Benchmark for CaCo(AsO4)(OH) (P212121)

Volume. Calculations give 11.09 Å³/atom with r2SCAN+U. Experiment gives 11.07 Å³/atom (273 K, diffraction).

Density. Calculations give 4.24 g/cm³ with r2SCAN+U. Experiment gives 4.24 g/cm³ (cobaltaustinite).